{"compound": "PbGe₃", "space_group": "No. 63", "method": "DFT (PBE)", "E_form [eV per atom]": 0.1}
{"compound": "KLuS₂", "space_group": "No. 166", "system": "(10-10) biaxial strain, ε = +3%", "method": "PET-OMat-S+D3(BJ) (machine-learned potential)", "E_strain [meV/atom]": 13.00, "mean biaxial stress (tension positive) [GPa]": 2.753}
{"compound": "Ca₄CSeI₂", "space_group": "No. 12", "method": "DFT (PBE)", "bulk modulus B [GPa]": 33}
{"compound": "HfGeO4", "space_group": "P4/nbm", "experiment": "HfGeO4 (I41/a): volume = 10.34 Å³/atom (diffraction)", "method": "MACE-MPA-0 (machine-learned potential)", "average volume per atom [Å3/atom]": 10}
{"compound": "MnAl₂Te₄", "space_group": "No. 121", "system": "+1.8% [001]/[100] shear strain", "method": "MACE-MPA-0 (machine-learned potential)", "E_strain [meV/atom]": 0.628, "shear stress component [GPa]": 0.345}
{"compound": "ZnGeO₃ ilmenite", "system": "pressurized to 4.5 GPa", "method": "r2SCAN meta-GGA", "computed VBM–CBM gap [eV]": 3.2}
{"compound": "PbCaSn2O6", "space_group": "P4/mmm", "method": "MACE-MPA-0 (machine-learned potential)", "polycrystalline shear modulus in the Voigt-Reuss-Hill approximation [GPa]": 80.95, "VRH Young's modulus [GPa]": 205.6, "C11 [GPa]": 274.8, "C12 [GPa]": 86.95, "C13 [GPa]": 84.74, "C33 [GPa]": 275.5}
{"compound": "ordered GeS₀.₅Te₀.₅", "space_group": "No. 6", "system": "(001) biaxial strain, ε = -1.6%", "method": "PET-OMat-S (machine-learned potential)", "lowest optical phonon frequency at Γ (imaginary shown as negative) [1/cm]": 66.30}
{"compound": "Ti₂CN", "space_group": "No. 25", "method": "DFT (PBE)", "average DOS within approximately ±0.2 eV of the Fermi level [states/eV per atom]": 0.740, "⟨v_F⟩ [10⁵ m/s]": 2.297}
{"compound": "Al₃PAsSb", "space_group": "No. 156", "method": "GW (G₀W₀@PBE)", "computed VBM–CBM gap [eV]": 1.1}
{"compound": "Cs₂Pb₂Cl₃Br₃", "space_group": "No. 115", "system": "pressurized to 4 GPa", "method": "PBE+D3(BJ)", "m_e* [m₀]": 0.28}
{"compound": "YSc₂InN₄", "space_group": "No. 139", "system": "-1.6% [110] uniaxial strain", "method": "DFT (PBE)", "m_e* [m₀]": 0.32}
{"compound": "ordered Cd₀.₅Mg₀.₅Cl₂", "system": "2D form, under an in-plane biaxial strain of +1.6%", "method": "HSE06 hybrid DFT", "IP [eV]": 9.0}
{"compound": "β-FeB", "system": "(001) biaxial strain, ε = -2.25%", "experiment": "unstrained FeB (Pnma): saturation moment per atom = 0.56 μB (extrapolated to 0 K)", "method": "revTPSS", "net magnetization [μB per atom]": 0.6}
{"compound": "GaAl2N3", "space_group": "I-4m2", "method": "DFT (PBEsol)", "average volume per atom [Å3/atom]": 11}
{"compound": "Ti₂GeO₆", "space_group": "No. 21", "method": "PBE+U", "remark": "doubtful", "hole effective mass (harmonic mean over directions) [m₀]": 2.401}
{"compound": "ZrTiS4", "space_group": "R-3m", "method": "optB88-vdW", "average DOS within approximately ±0.2 eV of the Fermi level [states/eV per atom]": 0.428}
{"compound": "ZrGeTe", "space_group": "No. 129", "experiment": "volume = 21.42 Å³/atom (diffraction)", "method": "DFT (PBE)", "average volume per atom [Å3/atom]": 23}
{"compound": "ordered CoGe₀.₅Si₀.₅", "space_group": "No. 11", "method": "DFT (PBE)", "net magnetization [μB per atom]": 0.1}
{"compound": "WSTe", "system": "2D form", "method": "DFT (PBEsol)", "remark": "doubtful", "EA [eV]": 3.1}
{"compound": "alpha-WO₃", "space_group": "No. 129", "experiment": "volume = 13.83 Å³/atom (diffraction)", "method": "r2SCAN meta-GGA", "average volume per atom [Å3/atom]": 14}
{"compound": "NaLiNb2O6", "space_group": "R3", "system": "+2% biaxial strain in the (11-20) plane, other dimensions held", "method": "DFT (PBEsol)", "E_strain [meV/atom]": 6.119, "mean biaxial stress (tension positive) [GPa]": 4.301}
{"compound": "Fe3Co", "space_group": "R-3m", "system": "+1% uniaxial strain along [11-20], other dimensions held", "method": "DFT (PBE)", "remark": "doubtful", "average DOS within approximately ±0.2 eV of the Fermi level [states/eV per atom]": 1.551, "spin polarisation in the vicinity of the Fermi level [%]": 12.59, "E_strain [meV/atom]": 0.937}
{"compound": "ScIn₂P₂Sb", "space_group": "No. 187", "method": "PBE+D3(BJ)", "E_form [eV per atom]": 0.0}
{"compound": "MnPTe₃", "system": "2D form, under an in-plane biaxial strain of +3%", "method": "DFT-LDA", "average DOS within approximately ±0.2 eV of the Fermi level [states/eV per atom]": 0.920, "spin polarisation in the vicinity of the Fermi level [%]": -51.06, "maximum site-projected spin moment [Bohr magnetons]": 1.652, "mean normal membrane stress (tension positive) [N/m]": 2.298}
{"compound": "ScInN2", "space_group": "R-3m", "system": "+1.5% uniaxial strain along [1-100]", "method": "DFT (PBE)", "length of lattice vector a [Å]": 3.319, "c lattice constant [Å]": 15.72, "crystal density [g/cm^3]": 6.295, "average nearest-neighbor distance ⟨d_NN⟩ [Å]": 2.284, "shortest center-to-vertex distance in the N coordination polyhedron [Å]": 2.265, "longest N bond length in the first coordination shell [Å]": 2.382}
{"compound": "MnFeNi2", "space_group": "P4/mmm", "method": "WC", "net magnetization [μB per atom]": 1.5}
{"compound": "BiIn₃Se₃Te₃", "system": "2D form", "method": "DFT (PBEsol)", "E_form [eV per atom]": -0.3}
{"compound": "WSe₃", "space_group": "No. 14", "method": "r2SCAN meta-GGA", "remark": "doubtful: it includes the strain energy of another functional's geometry", "E_form [eV per atom]": -0.1}
{"compound": "GaCrP", "space_group": "No. 189", "system": "+1.6% [1-100] uniaxial strain, lateral dimensions fixed", "method": "RPBE", "net magnetization [μB per atom]": 0.2}
{"compound": "LaYO3", "space_group": "P3m1", "system": "+2.25% biaxial strain in the (10-10) plane", "method": "GW (G₀W₀@PBE)", "computed VBM–CBM gap [eV]": 5.8}
{"compound": "NiAs₂", "space_group": "No. 15", "method": "DFT (PBE)", "remark": "without LO-TO splitting", "highest Γ-point phonon frequency [1/cm]": 309}